Simulation summary

formula	space group	case	theory	V/N [Å^3/atom]	expt.
ZnHg3STe3	R3m	(11-20) plane strained biaxially by -1.2%	SevenNet-0 (machine-learned potential)	32.2	-
B3 beryllium sulphide	-	+2% uniaxial strain parallel to [001]	DFT (PBEsol)	14.3	-
SrIrGe3	Fmm2	-	SG4	19.8	-
Ga2AsSb	P3m1	at 6 GPa	r2SCAN+rVV10	23.5	-
AuAgPt8	P2/m	-	DFT (r2SCAN)	15.6	-
Si5C4Ge	I-4m2	-	MS-B86bl	12.0	-
HgZn2Te3	I212121	-	DFT (r2SCAN)	27.7	-
AlB4N5	I-4m2	+2% uniaxial strain parallel to [110]	DFT (r2SCAN)	6.8	-
CoNiCuAl3	P3m1	+1.6% biaxial strain in the (11-20) plane	SevenNet-0 (machine-learned potential)	12.4	-
MoKCs2Br3F3	Fmm2	-	r2SCAN+D3(BJ)-ATM	28.2	-
beta-ZrBaP2O8	-	-	hybrid DFT (HSE06)	15.3	-
AuYLaGe	Amm2	-	hybrid DFT (HSE06)	26.0	-
BeSrPH	P3m1	-	hybrid DFT (HSE06)	15.2	-
Al3W	P4/mmm	-	DFT (r2SCAN)	15.5	-
Al5Ni2Ru3	P4/mmm	-	MACE-MPA-0 (machine-learned potential)	13.0	-
LaNbO4	I41/a	+1.5% uniaxial strain along [001]	r2SCAN+SOC	14.3	unstrained LaNbO4 (C2/c): volume = 13.85 Å³/atom (diffraction)